Computed values

compound & space group & method & remark & result & expt. \\
\hline
K₂As₂P & Fmmm & r²SCAN+rVV10 & - & bulk over shear modulus 1.83; longitudinal sound speed 3.34 km/s; transverse sound speed 1.88 km/s; mean sound speed 2.09 km/s; Debye temperature 201 K; minimum lattice thermal conductivity 0.41 W/(m K) & - \\
Zn₂Cu₂Pd₅ & Cm & DFT (r2SCAN) & - & mean Bader charge (Pd) -0.27 e; mean Bader charge (Cu) 0.20 e; mean Bader charge (Zn) 0.48 e & - \\
Hg2PBrCl & C2/m & r²SCAN+rVV10 shifted to the HSE06 gap & - & refractive index at 589 nm (at 45° from a) 2.69; refractive index at 589 nm (at 18° from c) 2.82; refractive index at 589 nm (along b) 2.82 & - \\
AlAg₂Mg₈ & Imm2 & DFT (r2SCAN) & - & permittivity at 633 nm (ε1) -29; permittivity at 633 nm (ε2) 21 & - \\
SrMnS₂O₈ & R3̄ & r²SCAN+U & - & site moments (Mn) 4.33 μB & - \\
V₂₃C₆ & Fm3̄m & DFT (r2SCAN) & - & electrons per atom (filled shells, V 3d) 3.9; band centre from the Fermi level (filled shells, V 3d) -1.77 eV; electrons per atom (filled shells, C 2p) 3.5; band centre from the Fermi level (filled shells, C 2p) -4.38 eV & - \\
ZnAu₃Ba₂ & Fmmm & DFT (r2SCAN) & - & resistivity times mean free path along worst axis 26.4 ×10⁻¹⁶ Ω m² & - \\
VZr₂Ba₃O₉ & C2/m & r²SCAN+U & - & largest spin moment within a sphere 0.79 μB & - \\
FeTa2Se4 & C2/m & DFT (r2SCAN) & - & formation energy -0.73 eV per atom & - \\
Ni2NbSn & P63/mmc & DFT (r2SCAN) & metallic, and in good metals electrons carry most of the heat & bulk over shear modulus 2.82; longitudinal sound speed 5.45 km/s; transverse sound speed 2.67 km/s; mean sound speed 3.00 km/s; Debye temperature 364 K; minimum lattice thermal conductivity 0.99 W/(m K) & Ni2NbSn (Heusler, Fm-3m): Debye temperature = 206 K \\
Al₂Ir₂FeMnTi₂ & P4̄m2 & DFT (r2SCAN) & - & states at the Fermi level 0.49 per eV per atom & - \\
Al₂GaCu₂Ba & Cmcm & DFT (r2SCAN) & - & electrons per atom (filled shells, Ga 4p) 2.6; band centre from the Fermi level (filled shells, Ga 4p) -3.27 eV; electrons per atom (filled shells, Al 3p) 2.7; band centre from the Fermi level (filled shells, Al 3p) -3.03 eV & - \\
Au₂PrSi₂ & I4/mmm & DFT (r2SCAN) & - & shear modulus 56.2 GPa; Young's modulus 146 GPa; Poisson ratio 0.30; density 10.2 g/cm³; hydrostatic bulk modulus 120 GPa; universal anisotropy index 0.46 & - \\
YNiZn & P-62m & DFT (r2SCAN) & - & formation energy -0.42 eV per atom & - \\
MnPt4Cu3 & I4/mmm & DFT (r2SCAN) & metallic, and in good metals electrons carry most of the heat & bulk over shear modulus 2.76; longitudinal sound speed 4.42 km/s; transverse sound speed 2.19 km/s; mean sound speed 2.45 km/s; Debye temperature 305 K; minimum lattice thermal conductivity 0.85 W/(m K) & - \\
GaCsSe₂-mC64 & - & r²SCAN+SOC & - & r2SCAN gap with the coupling 2.45 eV & - \\
UIn₂BaBr₈ & P2/m & r²SCAN+U & - & electron mass (at 6° from a) 9.0 m_e; electron mass (at 6° from the normal to the ab plane) 34 m_e & - \\
MgWO4 & I41/amd & DFT (r2SCAN) & - & gap slope with pressure -13.0 meV/GPa; theoretical gap slope with log volume 1.21 eV; theoretical least direct gap slope with log volume 1.21 eV; hydrostatic bulk modulus 93.0 GPa & MgWO4 (wolframite, P2/c): pressure slope of the gap = 13 meV/GPa (single crystal, direct gap, approximate slope, up to 10 GPa, optical absorption), bulk modulus = 160 GPa (powder, high-pressure x-ray diffraction) \\
TaLi₃S₄ & P4̄3m & r²SCAN+rVV10 & - & electron density of states mass 5.9 m_e; effective density of conduction states at 300 K 3.6e+20 per cm³; distance to the next conduction band 0.00 eV; hole mass 2.1 m_e; hole density of states mass 5.0 m_e; effective density of valence states at 300 K 2.8e+20 per cm³ & - \\
C₂HAg₂ClN₂S₂ & P2₁/c & r²SCAN+rVV10 & - & mean Bader charge (Ag) 0.54 e; mean Bader charge (C) 0.32 e; mean Bader charge (N) -0.77 e; mean Bader charge (H) 0.20 e; mean Bader charge (S) 0.14 e; mean Bader charge (Cl) -0.65 e & - \\
Co₂CrScSb₂ & Pmn2₁ & DFT (r2SCAN) & - & states at the Fermi level per eV per atom of its element (Sc 3d) 0.30; states at the Fermi level per eV per atom of its element (Cr 3d) 0.85; states at the Fermi level per eV per atom of its element (Co 3d) 0.58; states at the Fermi level per eV per atom of its element (Sb 5s) 0.020; states at the Fermi level per eV per atom of its element (Sb 5p) 0.19 & - \\
Al₃BaBr₁₂ & R3c & r²SCAN+rVV10 & - & electrons per atom (filled shells, Ba 5p) 6.0; band centre from the Fermi level (filled shells, Ba 5p) -11.27 eV; electrons per atom (filled shells, Al 3p) 1.5; electrons per atom (filled shells, Br 4p) 5.4; band centre from the Fermi level (filled shells, Br 4p) -1.25 eV & - \\
CoMgLa₂Ca & P4/mmm & DFT (r2SCAN) & - & volume 31.3 Å³ per atom & - \\
Mn₄Ti₅Mg & P4/mmm & r²SCAN+SOC & - & spin magnetisation 0.15 T & - \\
HfCoCa₂O₆ & P2₁/c & r²SCAN+U shifted to the HSE06 gap & - & onset of direct absorption at 1 per μm 2.88 eV; theoretical onset above band gap 0.07 eV; onset of direct absorption at 10 per μm 3.03 eV; direct absorption at 589 nm 0.00 per μm; efficiency of an ideal solar cell 0.5 μm thick by direct absorption 6.2 % & - \\
HgTlI & P4/nmm & r²SCAN+rVV10 & - & mean Bader basin volume (Tl) 28.7 Å³; mean Bader basin volume (Hg) 31.6 Å³; mean Bader basin volume (I) 43.7 Å³ & - \\
SnIn₅Sc₆ & Immm & DFT (r2SCAN) & - & formation energy -0.57 eV per atom & - \\
Zn₆Au₆Ca & P6/mmm & DFT (r2SCAN) & - & absorption of a small sphere in water (400 to 700 nm) 15 μm²/μm³; absorption of a small sphere in water (700 to 1350 nm) 2.4 μm²/μm³ & - \\
CeKRb₂Br₆ & P2₁/c & r²SCAN+U & - & electrons per atom (filled shells, Rb 4p) 6.0; band centre from the valence band top (filled shells, Rb 4p) -10.41 eV; electrons per atom (filled shells, K 3p) 6.0; band centre from the valence band top (filled shells, K 3p) -13.07 eV; electrons per atom (filled shells, Ce 5d) 1.6; electrons per atom (filled shells, Ce 4f) 1.2 & - \\
Cr₂YLaO₈ & I4̄m2 & hybrid DFT (HSE06) & - & theoretical band gap 2.07 eV & - \\
SnInAuSe₃ & Cmcm & r²SCAN+rVV10 & - & mean electron effective mass 0.38 electron masses & - \\
SrInSn & P-6m2 & DFT (r2SCAN) & - & electrons per atom (filled shells, Sn 5p) 3.3; band centre from the Fermi level (filled shells, Sn 5p) -2.75 eV & - \\